## LiNbO3-type magnesium metasilicate, uniaxial [1-100] strain of -2.4%, laterally clamped
HSE06@PBE results
calculated bandgap: 7.82 eV
experiment: unstrained MgSiO3 (enstatite, Pbca): band gap 8.8 eV (300 K, normal-incidence specular reflectance)

## palmierite-type Ba<sub>3</sub>Nb<sub>2</sub>O<sub>8</sub>
HSE06@PBE results
calculated bandgap: 6.12 eV

## trigonal S (sulfur) (No. 152)
GW (G0W0 from LDA) results
calculated bandgap: 4.19 eV
experiment: S (Fddd): band gap 2.5 eV

## HfSi2O6 (C222)
HSE06@PBE results
calculated bandgap: 6.70 eV

## Li2ScNbRh4 (R-3m)
MS2 results
calculated bandgap: 0.00 eV

## cubic KF (potassium fluoride) (No. 225), +1.6% (001) biaxial strain
PBEsol+D3(BJ) results
calculated bandgap: 6.22 eV
experiment: unstrained KF (Fm-3m): band gap 10.8 eV

## monoclinic In<sub>3</sub>AlP<sub>2</sub>As<sub>2</sub> (No. 8), +1.5% (100) biaxial strain
DFT (LDA) results
calculated bandgap: 0.42 eV

## tetragonal CaMnAsBi (No. 139)
HSE03 results
remark: doubtful: the step to a band edge, which was taken from another method's bands, may not hold here
calculated bandgap: 0.19 eV

## cubic Mg<sub>2</sub>CdPb (No. 216)
revPBE results
calculated bandgap: 0.00 eV

## orthorhombic Sc<sub>2</sub>InAl<sub>2</sub>N<sub>5</sub> (No. 71), uniaxial [100] strain of -1.5%
DFT (r2SCAN) results
calculated bandgap: 1.72 eV

## orthorhombic CaCdAsCl (No. 25), at 1 gigapascals
DFT (LDA) results
calculated bandgap: 0.00 eV

## monoclinic ordered GeS<sub>0.25</sub>Se<sub>0.75</sub> (No. 8)
HSE06@PBE results
remark: doubtful: the k-points may have missed a band edge, or a crossing of bands
calculated bandgap: 1.43 eV
experiment: GeS0.25Se0.75 (alloy, Pnma): band gap 1.27 eV (nanostructure, diffuse reflectance)

## trigonal MgCd<sub>5</sub>O<sub>6</sub> (No. 157)
DFT-PBEsol results
calculated bandgap: 0.15 eV

## orthorhombic ordered Zr<sub>0.5</sub>Ti<sub>0.5</sub>O<sub>2</sub> (No. 65), -1.6% (100) biaxial strain
DFT-PBE results
calculated bandgap: 2.19 eV
experiment: unstrained Zr0.5Ti0.5O2 (alloy, Pbcn): band gap 3.65 eV (diffuse reflectance at room temperature)

## monoclinic ordered Sn<sub>0.25</sub>Ge<sub>0.75</sub>Se (No. 6), uniaxial [010] strain of -1.2%
rev-vdW-DF2 results
calculated bandgap: 0.55 eV

## InP (indium phosphide)
DFT-PBEsol results
calculated bandgap: 0.56 eV
experiment: band gap 1.34 eV (zincblende, 300 K, direct)